Computed values

W2GaC (P63/mmc) by r²SCAN → bulk modulus 226 GPa
orthorhombic barium lutetium oxide Ba3Lu2O6 (Cmce) by r²SCAN → calculated least direct gap 2.76 eV
Sc3InS6 (R3) by r²SCAN → density 3.42 g/cm³, energy above competing phases 45 meV/atom, cohesive energy 5.02 eV/atom
LiNiSnO4 (Imma) by r2SCAN+U → density 5.36 g/cm³, energy above competing phases 40 meV/atom
orthorhombic GeSe2 (Fdd2) by AMSET without the carriers' screening of phonons (r2SCAN's bands fitted to HSE06's, with spin-orbit coupling) → mobility of electrons at 300 K by AMSET 10 cm²/(V s), peak power factor with electrons at 300 K by AMSET 6.9 μW/(cm K²), Seebeck coefficient with 10¹⁹ electrons per cm³ at 300 K by AMSET -420 μV/K, peak figure of merit with electrons at 300 K for an assumed lattice 0.18, mobility of electrons at 300 K by AMSET along the second-best axis 11 cm²/(V s), rate at which polar phonons scatter electrons in the pure crystal at 300 K 98.8 per ps; vs observed: GeSe2 (amorphous): electron mobility = 0.14 cm²/(V s) (298 K, drift mobility, at 10^3 V/cm, dispersive transport, time-of-flight)
scheelite-type DyNbO4 by PBE0 (remark: 4f levels left out) → calculated least direct gap 6.51 eV; vs observed: DyNbO4 (C2/c): optical gap = 4.93 eV (from a fit with excitons, not a Tauc plot, at room temperature, by diffuse reflectance, on a powder)
tetragonal Nb-Au compound NbAu3 (P4/mmm) by r2SCAN+rVV10 → magnetic moment 0.00 μB per atom
rhombohedral bismuth selenide Bi3Se2 (R-3m) by r2SCAN+rVV10 → density 8.69 g/cm³, energy above competing phases 76 meV/atom, cohesive energy 2.83 eV/atom, states at Fermi level 0.53 per eV per atom
Sr3MgTa2O9 (P-3m1) by r²SCAN → bulk modulus 155 GPa
CuMg2GaSe4 (I-4), temperature: 300 by derived from AMSET without the carriers' screening of phonons (r2SCAN's bands fitted to HSE06's, with spin-orbit coupling), and from the phonons' Boltzmann equation (r2SCAN) → peak figure of merit with electrons at 600 K for the lattice scaled from 300 K 0.086
orthorhombic AgCd2BS4 (Pmn21) by r²SCAN → volume 20.6 Å³ per atom
Li5BiS4 (P2/m), temperature: 900, bands: hse06, carriers: electrons, doping: 19 by r2SCAN's bands fitted to HSE06's (with spin-orbit coupling) → band gap of the bands used, in HSE06 with spin-orbit coupling 2.22 eV
monoclinic rubidium sodium zinc oxide RbNaZn3O4 (Cm) by TASK → calculated excess of the least direct gap over the band gap in TASK 0.00 eV
rhombohedral Si8Te7S (R3m) by HSE06 → calculated band gap with spin-orbit coupling 0.12 eV
orthorhombic Mg-Cu compound MgCu2 (Cmcm) by r2SCAN+rVV10 → volume 13.5 Å³ per atom; vs observed: MgCu2 (Fd-3m): volume = 14.42 Å³/atom (diffraction)
monoclinic palladium gold boride Pd4AuB (C2/m), (1 0 0) slab by r²SCAN → surface energy 1.48 J/m²